Simulation summary

When HfCs$_{2}$O$_{3}$ [Cmce] is calculated with DFT-HSE06, the calculated energy gap is 4.8 eV. We ran DFT-r2SCAN on In$_{2}$Hf$_{3}$B$_{4}$ [P$\bar{6}$m2] and found that its shear modulus is 78 GPa and its elastic modulus is 199 GPa. When Mg$_{2}$BaN$_{2}$ [P$\bar{3}$m1] is calculated with DFT-r2SCAN, the r2SCAN electronic dielectric constant is 6.26. We ran RPBE on Cu$_{3}$Ca(0001) surface [R$\bar{3}$m] (remark: relaxed again to a volume 8% larger than its try's) and found that its RPBE adsorption energy of O is -0.75 eV, its E$_{ads}$ of CO (RPBE) is -1.02 eV and its RPBE adsorption energy of O relative to that of CO is 0.27 eV. Measurements on CrCl3 (R-3) find an ordered moment of 2.86 μB (single crystal, for Cr, 5.5 K, single-crystal neutron diffraction) and a saturation magnetisation of 0.39 T (BiI3 type). We ran r2SCAN+rVV10 on rhombohedral CrCl$_{3}$ (remark: the magnetic order is undecided) and found that its largest atomic magnetic moment is 2.70 μB, its J$_{s}$ is 0.40 T and its energy of the lowest non-ferromagnetic order relative to the ferromagnetic state is 0.0 meV per magnetic atom. When Cu$_{7}$PbCa$_{8}$F$_{32}$ [Cmmm] is calculated with r2SCAN+U, the crystal density is 4.23 g/cm3 and the energy above the convex hull of competing phases is 25 meV atom⁻¹. When GaSe (phase not stated) is measured, the formation enthalpy is -146.4 kJ/mol, or -0.7587 eV/atom (298 K). We ran rev-vdW-DF2 on γ-GaSe [R3m] and found that its ΔE$_{f}$ is -0.6 eV/atom. We ran DFT-r2SCAN on Ba$_{31}$O$_{31}$HBr [C2] and found that its atomic volume is 21 A^3/atom.